Crystal & Symmetry & Case & Theory & Remark & Result & measured \\
\hline
LaAuAl3 & I4mm & (100) surface, 6.5 Å film & vdW-DF-cx & - & E$_{vac}$ − E$_F$ 3.66 eV & - \\
FeSe & P4/nmm & - & rev-vdW-DF2 & doubtful & mean atomic volume 18.2 A^3/atom & volume = 19.65 Å³/atom (293 K, diffraction) \\